[DFT-r2SCAN] ordered ZnAl1.5In0.5O4 (R-3m, #166) (remark: without LO-TO splitting): highest-frequency Γ mode without LO–TO splitting = 716 cm-1
[DFT-r2SCAN] Mg1 O1 Sc2 (R-3m, #166): ρ(300 K) = 49 micro-ohm cm
[SevenNet-l3i5 (machine-learned potential)] Hg3 Pb2 Te5 (I-4m2, #119), on the lattice of Cd2Hg3Te5: lowest zone-center optical phonon frequency (negative if imaginary) = -31.93 cm-1
[DFT-r2SCAN] Co4ZrTaSi4 (Cmmm), -1.6% biaxial strain in the (001) plane: lattice constant a = 5.085 Å, b lattice parameter = 9.465 Å, c lattice constant = 5.218 Å, density ρ = 8.203 g/cm3, mean NN distance = 2.311 Å, d_min(Ta–first shell) = 2.785 Å
[DFT-HSE06] GeO2 (I41/amd): calculated energy band gap = 4.4 eV [observed: GeO2 (rutile, P42/mnm): band gap 4.68 eV (10 K, optical absorption)]
[PET-MAD-S 1.6 (machine-learned potential)] As4 Ga2 Hg1 Sn1 (I-42m, #121): lowest zone-center optical phonon frequency (negative if imaginary) = 48.48 cm-1, directionally averaged lattice thermal conductivity κL at 300 K = 5.911 W/mK, in-plane (⊥ c) lattice thermal conductivity at 300 K = 6.339 W/mK, lattice thermal conductivity in the c direction at 300 K = 5.056 W/mK, direction-averaged lattice contribution to the thermal conductivity at 300 K with every element isotopically pure = 5.971 W/mK
[DFT-PBEsol] B2 Fe1 O6 Tl1 (R-3, #148), on the lattice of InFeB2O6: largest local spin magnetic moment μ_spin = 3.924 μB
[DFT-PBEsol] Ag1 Cu1 V3 (I4mm, #107): elastic tensor component C33 = 224.8 GPa, elastic tensor component C44 = 63.37 GPa, Drude plasma energy ħω_p averaged over directions = 3.919 eV, intraband plasma energy for polarisation parallel to the basal plane = 4.138 eV, bare c-axis plasma frequency ωp,c = 3.438 eV, orientation-averaged ρλ product = 10.10 10⁻¹⁶ Ω m²